Computed values

HSE predicts that Y2Co6Al3B [P-6m2] (remark: doubtful) has a mean atomic volume of 14.8 Å³/atom.

rev-vdW-DF2 gives ordered Sn1.5Si2.5GeC3 [P3m1] (-0.8% (0001) biaxial strain) a mean atomic volume of 14.9 Å³/atom.

MACE-MPA-0 (machine-learned potential) predicts that Sc3GaO [Pm-3m] has a mean atomic volume of 16.7 Å³/atom.

PBEsol+D3(BJ) gives w-aluminium nitride a mean atomic volume of 10.4 Å³/atom. In the lab, it shows a volume of 10.43 Å³/atom (diffraction).

GGA-PBEsol gives AgSi2As3 [Cc] a mean atomic volume of 22.1 Å³/atom.

GGA-PBEsol predicts that Ni3Pt4Cu [P4/mmm] has a mean atomic volume of 13.0 Å³/atom.

HSE predicts that W2RuPt2Si4 [P3m1] has a mean atomic volume of 16.3 Å³/atom.

GGA-PBEsol predicts that Sr2ZnPBi [Cmc2_1] (at 2 GPa) has a mean atomic volume of 26.9 Å³/atom.

r²SCAN gives Sb9Se4S2 [P-1] a mean atomic volume of 29.0 Å³/atom.

r2SCAN+SOC predicts that BaIrO2 [Cmcm] has a mean atomic volume of 17.3 Å³/atom.

r2SCAN+rVV10 predicts that ordered Pd3Te0.5Se3.5 [Cm] has a mean atomic volume of 19.9 Å³/atom.

rev-vdW-DF2 gives Hf4SnS4Se6 [P3m1] a mean atomic volume of 24.0 Å³/atom.